According to HSE06@PBE, a neutral Mo-on-W antisite in WMoSe4 (P-6m2) (under +3% of biaxial strain in the (0001) plane, 24-atom cell) has a theoretical maximum gap around the Fermi energy of 1.078 eV and a theoretical HOMO-LUMO energy gap ΔEHL of 1.078 eV. When Mo0.5W0.5Se2 (monolayer, P63/mmc) is measured, the optical gap is 1.57 eV (monolayer, 300 K, photoluminescence).